Calculated properties

HSEsol run on beta-SnS, -0.8% axial strain in the [010] direction finished: computed smallest direct gap = 0.996 eV, median of the optical transition energies = 2.967 eV [experiment: unstrained SnS (orthorhombic puckered-layer (Pmcn), Pnma): smallest direct gap = 1.28 eV (300 K, polarized reflection/transmission)]
M06-SX run on Ba3PbSn2O9 (space group P-3m1) finished: computed smallest direct gap = 2.256 eV
DFT-HSE06 run on monoclinic Al6 As1 Ga2 N6 P1 (space group #8), +3% axial strain in the [100] direction finished: computed smallest direct gap = 0.243 eV
optPBE-vdW run on Ge4Se3Te (space group Pm), +1.6% uniaxial strain along [010] finished: computed smallest direct gap = 0.730 eV
SCAN0 run on monoclinic Co1 I3 (space group #12) finished: computed smallest direct gap = 2.647 eV
MGGAC run on monoclinic O6 Sn1 Y2 Zn1 (space group #12), in the unit cell of Y2ZnPtO6 finished: computed smallest direct gap = 3.957 eV
revPBE0 run on monoclinic Pb5 S8 Zn3 (space group #6) finished: computed smallest direct gap = 2.870 eV
HSEsol run on rutile HfO2 finished: computed smallest direct gap = 5.497 eV [experiment: HfO2 (monoclinic, P21/c): smallest direct gap = 5.61 eV (powder, 300 K, diffuse reflectance)]
DFT (LDA) run on orthorhombic As3 B5 N1 P1 (space group #44) finished: computed smallest direct gap = 0.435 eV
DFT-HSE06 run on triclinic As6 Ge3 Mg4 P2 Si1 (space group #1), +1.5% strain along [001], no Poisson relaxation finished: computed smallest direct gap = 1.858 eV
DFT-HSE06 run on cubic C2 Ge1 N4 (space group #224), in the unit cell of SiC2N4 finished: computed smallest direct gap = 5.656 eV
DFT-HSE06 run on monoclinic F8 Ga2 Zr1 (space group #12) finished: computed smallest direct gap = 5.340 eV, hole eff. mass (directional harmonic avg.) = 1.619 m₀
DD-PBE0 run on alpha-cristobalite GeO2 (space group #92), [100]–[001] shear strain: +2.4% finished: computed smallest direct gap = 7.489 eV [experiment: unstrained GeO2 (rutile, P42/mnm): band gap = 4.68 eV]
DFT-HSE06 run on trigonal As1 Ga2 In4 P5 (space group #156) finished: computed smallest direct gap = 0.923 eV
GW (G0W0@PBE) run on wurtzite MgSe (space group P63mc), -1.5% uniaxial strain along [1-100] finished: computed smallest direct gap = 4.189 eV [experiment: unstrained MgSe (zinc blende, F-43m): band gap = 4.05 eV (300 K)]
B3PW91 run on tetragonal Hg2 Mg1 S1 Te2 (space group #119), biaxial ε_∥ = +1%, (110) plane finished: computed smallest direct gap = 1.230 eV
DFT-HSE06 run on chalcopyrite CdSnAs2 (space group I-42d), +0.75% biaxial strain in the (110) plane finished: computed smallest direct gap = 0.262 eV [experiment: unstrained CdSnAs2 (chalcopyrite, I-42d): band gap = 0.26 eV (0 K)]
DFT-HSE06 run on K3AlF6 (space group Fm-3m), +2% biaxial strain in the (001) plane finished: computed smallest direct gap = 8.347 eV, total energy per atom referenced to zero strain = 3.237 meV atom⁻¹, half-trace of the in-plane stress tensor (compression negative) = 1.843 GPa
rSCAN run on orthorhombic Bi1 La2 O4 Te2 Y1 (space group #38) finished: computed smallest direct gap = 1.710 eV
TASK run on monoclinic Cu2 Hg1 S2 Te2 Zr1 (space group #5), -0.75% axial strain in the [001] direction finished: computed smallest direct gap = 0.558 eV
DFT (LDA) run on CuAu-ordered CuInS2 (space group P-4m2), -1.6% biaxial strain in the (001) plane (remark: doubtful: the gap is so narrow that the bands may be crossed or inverted) finished: computed smallest direct gap = 0.032 eV [experiment: unstrained CuInS2 (chalcopyrite, I-42d): band gap = 1.5 eV]
GFN1-xTB (tight binding) run on monoclinic S5 Te1 Ti1 W2 (space group #8), biaxial ε_∥ = +1%, (001) plane (remark: doubtful: it relaxed to a cell whose proportions differ from the given one's by over 8%) finished: computed smallest direct gap = 0.200 eV
DFT-HSE06 run on trigonal Cd1 Pb1 Sn1 Te3 (space group #156), biaxial ε_∥ = +2.4%, (0001) plane finished: computed smallest direct gap = 0.890 eV
r2SCAN-L run on monoclinic Al2 S3 (space group #15) finished: computed smallest direct gap = 1.478 eV [experiment: Al2 S3 (P61): band gap = 4.1 eV]